Computed values

ordered Mo0.5W0.5S2 (space group P-6m2, #187), (0001) plane strained biaxially by -0.5%
functional: GW (G0W0 from LDA)
computed band gap: 1.24 eV
measured: unstrained Mo0.5W0.5S2 (alloy, P63/mmc): band gap 1.4 eV (photoluminescence at ambient conditions)

Sn3S2Se4 (space group C2/m), C2/m order with 44% unlike pairs
functional: r2SCAN+rVV10
computed band gap: 0.80 eV

BaCaZr2O6 (space group P4/mmm)
functional: GW (G0W0 from PBEsol)
computed band gap: 4.83 eV

SbSe (space group P63/mmc, #194)
functional: revPBE
computed band gap: 0.00 eV

Hf3Se4Te2 (space group C2/m, #12), P = 1.5 GPa
functional: DFT-PBE
computed band gap: 0.00 eV

ordered Sc0.75Al0.25N (space group P4/mmm, #123), -1.2% [110] uniaxial strain
functional: HSEsol
computed band gap: 1.00 eV

ordered Cd0.5Zn0.5O (space group P3m1, #156), P = 20 GPa
functional: AM05
remark: doubtful: the gap is so narrow that the bands may be crossed or inverted
computed band gap: 0.06 eV

ordered In0.5Al0.5As0.5P0.5 (space group Pmm2, #25)
functional: DFT-HSE06
computed band gap: 1.82 eV

Ru9MoNb2 (space group P4/mmm, #123), (110) plane strained biaxially by -4.5%
functional: DFT-r2SCAN
computed band gap: 0.00 eV

rutile (titanium dioxide), -0.8% [001] uniaxial strain
functional: GW (G0W0 from PBE)
computed band gap: 3.15 eV
measured: unstrained TiO2 (rutile, P42/mnm): band gap 3.05 eV (298 K)

Al3PAs2 (space group P3m1, #156), P = 1 GPa
functional: GW (G0W0 from LDA)
computed band gap: 1.82 eV

orthorhombic zinc silicon nitride (space group Pna21, #33), P = 10 GPa
functional: DFT-r2SCAN
computed band gap: 4.26 eV

ReW2NbTe8 (space group Pmm2, #25)
functional: HSEsol
computed band gap: 0.96 eV

bixbyite-type alumina
functional: DFT-PBE
computed band gap: 5.22 eV
measured: Al2O3 (phase not stated): band gap 8.8 eV

Mo2SSe2Te (space group P3m1), -1.6% biaxial strain in the (0001) plane
functional: DFT (LDA)
computed band gap: 0.46 eV

B1 gallium nitride, +0.8% [111] uniaxial strain
functional: HSE06@PBE
computed band gap: 1.36 eV
measured: unstrained GaN (2H, P63mc): band gap 3.39 eV (direct)